Computed values

At the rVV10 level, C2Cl4N3P (Cmcm) (-3% uniaxial strain along [001], other dimensions held) (remark: doubtful) shows an effective mass of electrons of 2.91 m0.

According to CHGNet 0.3.0 (machine-learned potential), Fe2CoMn3 (P2/m) (-1.5% biaxial strain in the (010) plane) has a V/N of 10.4 Å^3/atom.

According to HSE06, Mn3Sn (P6_3/mmc) (at 6 GPa) has a DOS near EF (about ±0.2 eV) of 0.378 states/eV per atom, a spin polarisation near the Fermi level of -29.97 % and a maximum site-projected spin moment of 3.514 Bohr magnetons. In the lab, Mn3Sn (P63/mmc) at ambient pressure shows an ordered moment of 3 μB (for Mn, by neutron diffraction).

At the PET-MAD-S 1.6 (machine-learned potential) level, AuCu2Li (I-4m2) shows an E_form of -0.18 eV/atom.

According to r2SCAN, KAl2TaO6 (R-3) has an E_form of -2.88 eV/atom.

According to PBEsol, YIrAl6 (P4/mmm) has an E_form of -0.47 eV/atom.

At the WC level, Ag2HgSnS3Se (Pc) shows a theoretical Eg of 0.00 eV.

According to r²SCAN+D4, C4H4N8 (P2_1/c) (at 2 GPa) has a theoretical smallest direct gap of 2.416 eV.

At the HSEsol level, CrZn (P4/nmm) (spins up-down-up-down) shows a magnetization M of 0.00 μB/atom.

According to LDA (VWN), NbSnAs (P4/nmm) has a DOS near EF (about ±0.2 eV) of 0.388 states/eV per atom.

According to HSE06, orthorhombic perovskite MgTiO3 (Pnma) has a ρ_calc of 4.088 g cm⁻³, an avg. NN distance rNN of 1.963 angstrom, a lattice constant a of 5.254 angstrom, a b lattice parameter of 7.383 angstrom, a lattice constant c of 5.033 angstrom and an average Mg-site bond length (8 nearest neighbors) of 2.308 angstrom. Experiment gives MgTiO3 (hexagonal, R-3) a density of 3.91 g/cm³.

At the HSE06 level, In2O3 (Cmc2_1) shows an E_form of -1.36 eV/atom. As measured, In2O3 (Ia-3) has a formation enthalpy of -930.9 kJ/mol (298 K).

According to HSE06, Ti2RuNiBi2 (I-42d) (+0.8% biaxial strain in the (001) plane) has a lattice constant a of 6.166 angstrom, a lattice constant c of 12.11 angstrom, a ρ_calc of 9.716 g cm⁻³, an avg. NN distance rNN of 2.600 angstrom, a minimum first-shell coordination distance d_min of Bi of 2.594 angstrom and a first-shell Bi bond distance (max.) of 3.107 angstrom.

At the rVV10 level, HfPt2Se5Te (P3m1) (+1.5% biaxial strain in the (0001) plane, other dimensions held) shows a theoretical Eg of 0.00 eV.

At the RPA@r²SCAN level, Hf3Ta2WN6 (P3m1) (remark: doubtful: it includes the strain energy of another functional's geometry) shows an E_form of -1.21 eV/atom.

At the mBEEF level, Cu2GaAlS2Se2 (C2) (remark: doubtful: it includes the strain energy of another functional's geometry) shows an E_form of -0.69 eV/atom.

At the rev-vdW-DF2 level, TiRuBr6 (P-31m) (+0.5% biaxial strain in the (0001) plane) shows an energy difference ΔE with respect to the unstrained lattice of -0.012 meV/atom and an average in-plane stress (σxx + σyy)/2 (tensile > 0) of 0.153 GPa.

At the SevenNet-0 (machine-learned potential) level, BaNi3Si (P4/nmm) shows a frequency of the lowest Γ-point optical mode (negative values denote imaginary frequencies) of -37.54 1/cm.

According to rev-vdW-DF2, ordered Mo0.75W0.25Te2 (Imm2) (remark: doubtful) has a hole eff. mass (directional harmonic avg.) of 1.525 m0.

According to PBEsol, TlAsH4 (C2) has a theoretical Eg of 0.41 eV.

At the PBEsol level, Cs2SiS3 (C2/m) (+3% uniaxial strain along [100], other dimensions held) shows a theoretical Eg of 2.86 eV.

At the HSE06 level, Be2CdSe3 (Cc) shows a theoretical smallest direct gap of 3.364 eV.

At the r2SCAN level, AlGa4NP4 (R3m) shows a hole eff. mass (directional harmonic avg.) of 0.269 m0.

At the HSE06 level, Hg3Ga2O6 (R-3c) (on the lattice of Sr3Ga2O6) shows an avg. NN distance rNN of 1.836 angstrom and an average Hg-site bond length (10 nearest neighbors) of 2.918 angstrom.

At the PBEsol level, half-Heusler ErNiSb (F-43m) (+1% biaxial strain in the (110) plane) shows a ρ_calc of 9.337 g cm⁻³, an avg. NN distance rNN of 2.704 angstrom, a minimum first-shell coordination distance d_min of Er of 2.711 angstrom, a first-shell Er bond distance (max.) of 2.725 angstrom and a (110) out-of-plane strain of -0.746 %.

According to r2SCAN, Ca3NbN3 (Cmcm) has a Voigt–Reuss–Hill shear modulus of 48.37 GPa, a Hill-averaged Young's modulus of 122.3 GPa, a Poisson's ratio (Voigt–Reuss–Hill average) of 0.265, a longitudinal sound speed in the polycrystalline material of 6.543 km s⁻¹ and a shear sound speed (polycrystalline) of 3.702 km s⁻¹.

At the r2SCAN level, PbGe2Se2Te (P3m1) shows a V/N of 27.1 Å^3/atom.

At the LDA level, TiRu2RhAl2 (P4mm) shows a DOS near EF (about ±0.2 eV) of 0.343 states/eV per atom.

According to r²SCAN+rVV10, FeI3 (C2/m) has a maximum site-projected spin moment of 3.854 Bohr magnetons.

At the r2SCAN level, Co2PtNi (Pmma) shows a magnetization M of 1.22 μB/atom.

According to MACE-MPA-0 (machine-learned potential), Hf2Fe2In (P4/mbm) (remark: without LO-TO splitting) has a top zone-centre optical mode of 225 1/cm.

According to EV93, Zn2PtO4 (Imma) (Imma order with 62% unlike pairs) has a theoretical Eg of 0.00 eV.